First-principles data

Task: estimate the r2SCAN meta-GGA result for a neutral N vacancy in ZnAl2GeN4 (space group Pc).
Answer: ΔM_tot per vacancy 1 μB

Q: What does r2SCAN meta-GGA give for BaMg2Sb2 (space group P-3m1)?
A: The electronic dielectric permittivity εel (r2SCAN meta-GGA) is 8.78.

Task: estimate the r2SCAN+rVV10 result for a (0001) slab of aluminum monoselenide (AlSe) (space group P63/mmc).
Answer: E_surf 0.1 J/m2

Task: estimate the r2SCAN+rVV10, against HSE06's band edges result for Cl(i) in MgHgSeS (space group R3m).
Answer: donor level below the CBM 0.62 eV, acceptor ionisation energy (EA − EV) 0.62 eV and energy separation between the deepest defect level and the nearest band edge 0.62 eV

Q: What does RPA, on RPBE's structures give for a (010) slab of HoZr2Pb (space group Cmcm) (sites: 1)?
A: The E_ads(H) from the RPA is 0.03 eV.

Task: estimate the r2SCAN+rVV10 result for Cu2TiTe3 (space group C2/m).
Answer: volume per atom 23 Å³ per atom
Measurements on it find a volume of 22.98 Å³/atom (diffraction).

Q: What does r2SCAN meta-GGA give for a (001) slab of CaTm2Se4 (space group Pnma) (remark: 4f levels left out)?
A: The valence band maximum below the vacuum level is 6.0 eV.

Q: What does r2SCAN meta-GGA give for a (013) slab of Sc3As2 (space group Pnma) (remark: on (013), N next to Sc, H to As and Sc)?
A: The r2SCAN NH3* dissociation barrier is 0.64 eV, the final-state energy for NH3 dissociation onto adjacent sites (r2SCAN) is -1.51 eV and the transition-state energy ETS for dissociative adsorption of NH3 (r²SCAN) is -0.592 eV.

Q: What does r2SCAN+U give for Ba3Fe3TaSi2O14 (space group P321)?
A: The theoretical density is 5.16 g/cm³ and the E_hull (compound itself excluded from the hull) is -1 meV/atom.

Task: estimate the r2SCAN meta-GGA result for NaBa3NbO6 (space group R-3c).
Answer: incompressibility 92 GPa

Q: What does HSE06 hybrid DFT give for FeW23N48 (space group C222)?
A: The calculated band gap is 1.4 eV.

Q: What does r2SCAN meta-GGA give for lanthanum monogermanide (LaGe) (space group Pnma) (remark: the magnetic order is undecided)?
A: The net spin moment is 0.0 μB/atom.

Task: estimate the r2SCAN+rVV10 result for Ir2VTe2 (space group Pnma).
Answer: theoretical density 11.19 g/cm³, E_hull (compound itself excluded from the hull) 193 meV/atom, E_coh 5.32 eV/atom and electronic density of states at the Fermi level N(EF) 0.54 per eV per atom

Task: estimate the r2SCAN+rVV10 result for the (100) surface of MgCdTe2 (space group P-4m2).
Answer: electron affinity at the semilocal level 3.88 eV and ionisation potential from a semi-local functional 5.85 eV

Q: What does r2SCAN meta-GGA give for MnAlSiO5 (space group Pnnm)?
A: The maximum local magnetic moment is 3.18 μB, the net magnetization is 0.00 T and the lowest energy among non-FM spin configurations, referenced to FM is -75 meV per magnetic atom.

Q: What does r2SCAN+rVV10 give for Ag(C4H6N2S)(NO3) (space group P-1)?
A: The formation energy from the elements is -0.1 eV/atom.